cubic SnSi3C4 [P-43m], +1% [111] uniaxial strain | PET-MAD-S 1.6 (machine-learned potential) | cell volume per atom: 11.8 Å³/atom
monoclinic AlGa2In3N6 [Cm], under 12 GPa pressure | GFN1-xTB (tight binding) | cell volume per atom: 13.3 Å³/atom
cubic Laves phase Co2Hf, NM calculation | GGA-PBE | cell volume per atom: 13.4 Å³/atom [observed: Co2Hf (Fd-3m): volume = 13.68 Å³/atom (diffraction)]
tetragonal WVO5 [I4mm] | MACE-MPA-0 (machine-learned potential) | cell volume per atom: 17.5 Å³/atom
rhombohedral Cd5S4Te [R3m], -1.5% [0001] uniaxial strain | GGA-PBEsol | cell volume per atom: 26.4 Å³/atom
monoclinic MoWTe4 [Cm] | rev-vdW-DF2 | cell volume per atom: 25.6 Å³/atom
cubic Co3As4O6F6 [I-43m] | PBE+U | cell volume per atom: 14.2 Å³/atom
tetragonal VLaN2 [P4/mmm] | GGA-PBEsol (remark: not the ground state) | cell volume per atom: 13.9 Å³/atom
rhombohedral AlGaSb2 [R3m], under 0.5 GPa pressure | MACE-MPA-0 (machine-learned potential) | cell volume per atom: 29.6 Å³/atom
rutile TeO2 | GGA-PBEsol | cell volume per atom: 14.4 Å³/atom [observed: volume = 14.50 Å³/atom (diffraction)]
MgZnO2 [Fmm2] | GGA-PBEsol | cell volume per atom: 11.9 Å³/atom
tetragonal Zn2CdP2 [P-42m] | GGA-PBEsol | cell volume per atom: 19.4 Å³/atom
trigonal LiNa2ClBr2 [P3m1], ε_biax = -1% in the (0001) plane | GGA-PBE | cell volume per atom: 23.5 Å³/atom
cubic double perovskite WCdSr2O6, under 2 GPa pressure | PET-OMAD-S+D3(BJ) (machine-learned potential) | cell volume per atom: 13.4 Å³/atom
GeSiO4 [P2/c] | GGA-PBE | cell volume per atom: 8.7 Å³/atom
hexagonal Co6HfGe6 [P6/mmm], ε_biax = +2.4% in the (0001) plane | GGA-PBEsol | cell volume per atom: 13.1 Å³/atom
monoclinic Nb4Ta2AsP5 [Cm], +0.5% [001] uniaxial strain | GGA-PBE | cell volume per atom: 16.2 Å³/atom
monoclinic AlGaO3 [Cm], ε_biax = -2.4% in the (100) plane | MACE-MPA-0 (machine-learned potential) | cell volume per atom: 10.1 Å³/atom
orthorhombic Sn8AuNi [C222], -0.75% [010] uniaxial strain | MACE-MPA-0 (machine-learned potential) | cell volume per atom: 24.7 Å³/atom
HgTe [F-43m] | WC | cell volume per atom: 34.9 Å³/atom [observed: volume = 33.70 Å³/atom (diffraction)]
tetragonal SrTiO3 [I4/mcm], -1% uniaxial strain along [001] | rigid-ion Morse (force field) (remark: doubtful) | cell volume per atom: 12.0 Å³/atom [observed: unstrained SrTiO3 (I4/mcm): volume = 11.84 Å³/atom (diffraction)]
hexagonal HfSiC2 [P63mc] | GGA-PBE | cell volume per atom: 13.3 Å³/atom
hexagonal Co3ZrP2 [P6/mmm] | GGA-PBE | cell volume per atom: 12.5 Å³/atom
ScP2S4I [P4/mmm] | r²SCAN | cell volume per atom: 24.5 Å³/atom
β-Sc3LaB4O12 | PET-OMat-S (machine-learned potential) | cell volume per atom: 11.4 Å³/atom [observed: Sc3LaB4O12 (Cc): volume = 11.10 Å³/atom (diffraction)]
trigonal Ta2TiCN2 [P-3m1] | GGA-PBEsol | cell volume per atom: 10.3 Å³/atom
monoclinic SnSi2O6 [C2] | rigid-ion Morse (force field) | cell volume per atom: 14.8 Å³/atom
tetragonal CuNaO [I4/mmm] | LDA | cell volume per atom: 14.2 Å³/atom [observed: volume = 15.27 Å³/atom (diffraction)]
tetragonal SnHfO4 [P-421m] | GGA-PBE | cell volume per atom: 12.7 Å³/atom
kesterite-type SnZnCu2S4, +1.5% [001] uniaxial strain | PET-OMat-S (machine-learned potential) | cell volume per atom: 20.4 Å³/atom [observed: unstrained SnZnCu2S4 (I-4): volume = 20.02 Å³/atom (293 K, diffraction)]
ZrTa2NbN4 [Cmmm] | r²SCAN | cell volume per atom: 11.0 Å³/atom
tetragonal Ga4P2AsSb [P-42m] | GGA-PBEsol | cell volume per atom: 22.7 Å³/atom